Calculated properties

InMo3N5 in P-62m, No. 189 by DFT (r2SCAN) → total magnetic moment per atom 0.00 Bohr magnetons per atom
Gd3O4 in P21/c, No. 14 by DFT (r2SCAN) → enthalpy of formation -3.51 eV atom⁻¹
NiVO(AsO4) in C2/c by r2SCAN+U → current spin polarization P (maximized over direction) 0.00 %, maximum altermagnetic splitting ΔE_max 0.00 eV, average AM spin splitting 0.000 eV, energy gain of the most stable altermagnetic configuration over the lowest non-altermagnetic one -10.9 meV per magnetic atom
CaCu3Ge4O12 in Im-3, No. 204 by r2SCAN+U → largest local moment 0.71 μB, net magnetization 0.19 T, min(E_non-FM) − E_FM 1 meV per magnetic atom; vs lab value: ordered moment = 1.1 μB (polycrystal, for Cu, 5 K, SQUID saturation magnetization per Cu)